- FeHfNb2O8 (iron hafnium niobium oxide) [P2]: PBE+U highest spin moment of any atom 3.750 μ_B
- La2PtTiS6 [Fm-3m]: r²SCAN D(E) averaged from about 0.2 eV below to about 0.2 eV above EF 0.279 states/eV per atom
- In3GaTe2Se2 [C2], -2.4% uniaxial strain along [001], other dimensions held: r²SCAN mean nearest-neighbour (NN) spacing 2.703 Å, shortest In–neighbor distance in the first coordination shell 2.604 Å, longest center-to-vertex distance in the In coordination polyhedron 4.560 Å
- NaF2, sheet: HSEsol (remark: doubtful: this k-mesh is coarse for a metal) work function φ 6.78 eV
- SnGe2SeTe2 [P3m1], biaxially strained by -0.75% in the (0001) plane: HSE06@PBE calculated Eg^dir 0.530 eV
- InCl3 [P-3m1], at 12 GPa: DFT-LDA V/N 20.1 A^3/atom
- GaB3P4 [Cm]: r²SCAN D_calc 3.455 g/cm³, mean nearest-neighbour (NN) spacing 2.007 Å, unit-cell edge length a 11.17 Å, lattice parameter b 3.349 Å, c-axis lattice parameter 5.889 Å, conventional-cell β 99.58 deg
- PdNiSi2 (palladium nickel silicide) [P21/m]: GGA-PBEsol heat of formation -0.59 eV per atom
- wurtzite GaN [P63mc], +1% uniaxial strain along [11-20], other dimensions held: HSE06@PBE calculated band gap Eg 2.83 eV; vs expt.: unstrained GaN (wurtzite, P63mc): band gap 3.4 eV (optical)
- body-centered cubic tungsten: GGA-PBE D(E) averaged from about 0.2 eV below to about 0.2 eV above EF 0.448 states/eV per atom, average band velocity magnitude at EF 8.134 10⁵ m/s, G_VRH 152.4 GPa, polycrystalline Young's modulus (Hill) 392.3 GPa, elastic modulus C11 521.6 GPa, elastic modulus C12 200.3 GPa; vs expt.: shear modulus 160 GPa (298 K, annealed), Young's modulus 411 GPa (bcc), C11 522.4 GPa (single crystal, 300 K), C12 204.4 GPa (single crystal, 300 K)
- NbMo2CN2 [P-6m2]: PET-OMat-S (machine-learned potential) G_VRH 213.3 GPa, polycrystalline Young's modulus (Hill) 529.0 GPa, elastic modulus C11 604.2 GPa, elastic modulus C12 202.3 GPa, elastic modulus C13 170.6 GPa, elastic modulus C33 767.4 GPa
- GaAlO3 (gallium aluminum oxide) [R32], biaxially strained by -3.6% in the (10-10) plane: MACE-MPA-0 (machine-learned potential) E_strain 32.12 meV per atom, mean in-plane stress σ∥ (positive = tensile) -15.76 GPa
- Sr3ZrOsO7 (strontium zirconium osmium oxide) [I4mm]: GGA-PBEsol (remark: doubtful) highest spin moment of any atom 0.108 μ_B
- Sn2CGe [P3m1]: SevenNet-l3i5 (machine-learned potential) V/N 22.6 A^3/atom
- AlBiFe2O6 (aluminum bismuth iron oxide) [R3], in the ScBiFe2O6 lattice: RPBE highest spin moment of any atom 3.809 μ_B
- GeSi2O6 [C2]: r²SCAN V/N 12.9 A^3/atom